## HgAsOSe [C2]
HSE06 hybrid DFT results
computed minimum direct band gap: 2.188 eV

## Mn4TiSc [No. 216], -3% biaxial strain in the (111) plane, other dimensions held
PBEsol+DMFT results
computed band gap Eg: 0.00 eV

## tetragonal BaO2 [I4/mmm], -3% uniaxial strain along [100]
r2SCAN meta-GGA results
volume: 16.4 Å³/atom
lab value: unstrained BaO2 (I4/mmm): volume 16.33 Å³/atom (diffraction)

## Au3Li3HF5 [No. 8]
DFT (PBEsol) results
θD from elastic constants: 228.7 K

## NiRuGe2 [No. 123]
r2SCAN meta-GGA results
volume: 13.1 Å³/atom

## 1T-molybdenum ditelluride [No. 164], on the lattice of VTe2
DFT-LDA results
N(E) within ~0.2 eV of EF: 0.447 states/eV per atom
avg. Fermi velocity vF: 3.797 10⁵ m/s

## SnSr2O2SeS [No. 8], +1% biaxial strain in the (100) plane
DFT (PBEsol) results
lowest zone-center optical phonon frequency (negative if imaginary): 79.82 cm-1
mean electronic dielectric constant ε∞: 5.651
n_avg (long-wavelength limit, mean over directions): 2.377

## Tl2Li2STe3 [No. 5], +1% biaxial strain in the (001) plane, other dimensions held
DD-r2SCANH+SOC results
computed band gap Eg: 1.36 eV

## GaVO4 [I-4]
DFT (PBEsol) results
lowest zone-center optical phonon frequency (negative if imaginary): 64.85 cm-1
mean electronic dielectric constant ε∞: 2.856
n_avg (long-wavelength limit, mean over directions): 1.690
optical birefringence (extraordinary minus ordinary): 0.008

## ZnSbSe2S [No. 2]
DFT-LDA results
remark: doubtful: the gap is so narrow that the bands may be crossed or inverted
computed minimum direct band gap: 0.276 eV

## Co2MnGe [No. 225], +1.6% uniaxial strain along [111], other dimensions held
MACE-MPA-0 (machine-learned potential) results
lowest zone-center optical phonon frequency (negative if imaginary): 192.7 cm-1

## Ti2S2SeTe [No. 156]
rVV10 results
lowest zone-center optical phonon frequency (negative if imaginary): 26.40 cm-1

## Nb2Ta2AsN3 [No. 25]
r2SCAN meta-GGA results
lowest zone-center optical phonon frequency (negative if imaginary): 83.60 cm-1

## Cs2PbF2Cl2 [I4/mmm]
r2SCAN meta-GGA results
ΔEf: -2.38 eV atom⁻¹

## ordered AlAs0.5Sb0.5 [No. 160]
DFT-LDA results
electron effective mass m*: 0.10 m₀

## TlKSi [No. 187]
PBEsol+D3(BJ) results
volume: 29.5 Å³/atom

## AlScMnS2Se2 [No. 1]
BEEF-vdW results
largest atomic spin magnetic moment: 4.279 μ_B

## Rb3OI [No. 221]
N12 results
hole effective mass mh* harmonically averaged over directions: 1.090 m₀
Voigt–Reuss–Hill shear modulus: 10.93 GPa
VRH Young's modulus: 26.81 GPa
C11: 33.17 GPa
C12: 7.89 GPa

## Ga3AlMg2O8 [No. 8]
WC results
electron effective mass m*: 0.29 m₀

## Zn4Hg2TeSSe4 [No. 5]
GW (G0W0 from r2SCAN) results
computed band gap Eg: 1.22 eV

## ScPdPtSn [F-43m]
MS-PBEl results
ΔEf: -0.97 eV atom⁻¹

## CaS2 (calcium disulfide) [No. 63]
r2SCAN meta-GGA results
ρ: 2.349 g/cm3
mean nearest-neighbor separation: 2.385 angstrom
lattice parameter a: 5.242 angstrom
cell length b: 10.37 angstrom
unit-cell parameter c: 5.419 angstrom
mean distance between the S site and its first-shell neighbors: 2.125 angstrom

## TiZrHf2O8 [No. 35], -1.2% biaxial strain in the (001) plane
r2SCAN meta-GGA results
remark: without LO-TO splitting
highest phonon wavenumber at q = 0 (without LO–TO splitting): 823 cm-1

## InZnBa [No. 12]
BEEF-vdW results
volume: 31.2 Å³/atom